compound; space group; case; functional; remark; result; experiment
tetragonal Sc2VPO8; I-4m2; at 1.5 GPa; hybrid DFT (HSE06); -; "lattice constant a 6.684 angstrom; lattice constant c 5.930 angstrom; density 3.759 g/cc; mean nearest-neighbour distance 1.701 angstrom; shortest V–neighbor distance in the first coordination shell 1.686 angstrom; longest V bond length in the first coordination shell 1.686 angstrom"; -
chalcopyrite CdSiP2; -; -0.8% uniaxial strain along [110]; GW (G0W0 from r2SCAN); -; calculated minimum direct energy gap 2.065 eV; unstrained CdSiP2 (chalcopyrite, I-42d): smallest direct gap 2.75 eV (300 K, electroreflectance)
Ca3SbBrCl2; P4/mmm; -; DFT (r2SCAN); -; formation energy per atom -2.1 eV per atom; -
cubic perovskite BaNbO3; Pm-3m; -; PBEsol+DMFT; -; "largest persistent d-electron local moment in the paramagnet 0.197 Bohr magnetons; maximum short-time (τ = 0) d-shell moment 1.489 Bohr magnetons; mass enhancement m*/m 1.242"; -
niningerite (MgS); -; -; DFT (r2SCAN); -; calculated minimum direct energy gap 4.660 eV; -
Sr4In2Zn6Sn3Ge5; Fmm2; +1.5% biaxial strain in the (001) plane; r2SCAN+rVV10; -; average volume per atom 23 Å³ per atom; -
orthorhombic CoNi6AgAl8; Cmmm; -; PET-OMat-S (machine-learned potential); -; average volume per atom 12 Å³ per atom; -
rhombohedral Y2CoAgO6; R-3; -; DFT (PBEsol); -; average volume per atom 12 Å³ per atom; -
trigonal Hf2SnS5Se; P3m1; -; HSE06+D3; -; calculated band-gap energy 1.3 eV; -
tetragonal SnCl2F; I4/mmm; at 2 GPa; DFT (r2SCAN); -; me* 0.28 m_e; -
tetragonal TaFeNi2; I4/mmm; -; PET-OMat-S (machine-learned potential); -; lowest zone-centre optic mode frequency (negative when imaginary) 172.7 1/cm; -
monoclinic Ba4Sr3MgGe4; Pm; +1.5% biaxial strain in the (001) plane; MACE-MPA-0+D3(BJ) (machine-learned potential); -; average volume per atom 34 Å³ per atom; -
tetragonal PtRhNiAl3; P4mm; -; hybrid DFT (HSE06); -; lowest zone-centre optic mode frequency (negative when imaginary) 79.68 1/cm; -
triclinic Mg2CuInSe4; P1; Cm order with 54% unlike pairs; hybrid DFT (HSE06); doubtful: it includes the strain energy of another functional's geometry; energy relative to the Cm ordering with 46% unlike pairs 17.09 meV per atom; -
rhombohedral Sr8RuPtO12; R-3; -; MACE-MPA-0 (machine-learned potential); -; formation energy per atom -2.4 eV per atom; -
Hf3IrAu2Al3; P-62m; -; MS0; -; average volume per atom 17 Å³ per atom; -
Hf2Zn3Al3; Pmmm; -; MS-B86bl; doubtful: it includes the strain energy of another functional's geometry; formation energy per atom -0.4 eV per atom; Hf2Zn3Al3 (alloy, Pm-3m): formation enthalpy -360.8 kJ/mol (300 K, direct drop calorimetry)
tetragonal Ti5WNi4; P4/mmm; -; MACE-MPA-0 (machine-learned potential); without LO-TO splitting; maximum zone-center phonon frequency (no LO-TO splitting) 273 1/cm; -
monoclinic C34H24Te2; C2/c; -; r2SCAN+D4; -; formation energy per atom 0.0 eV per atom; -
PdNiGe2; P4mm; -; DFT-LDA; -; calculated band-gap energy 0.0 eV; -
tetragonal MnCu14Ge; P4/mmm; -; mTASK; -; net magnetic moment μ 0.3 μB per atom; -
trigonal Ti2VS2Se4; P3m1; -; rev-vdW-DF2+SOC; -; net magnetic moment μ 0.1 μB per atom; -
trigonal Pb3Au2Hg2Sb4; P-3m1; -; PET-OMAD-S (machine-learned potential); -; formation energy per atom 0.0 eV per atom; -
cubic ZrNbMn4; F-43m; spins up-up-down-down; GAM; doubtful; energy relative to the solution from a ferromagnetic initial guess -129.9 meV per Mn atom; -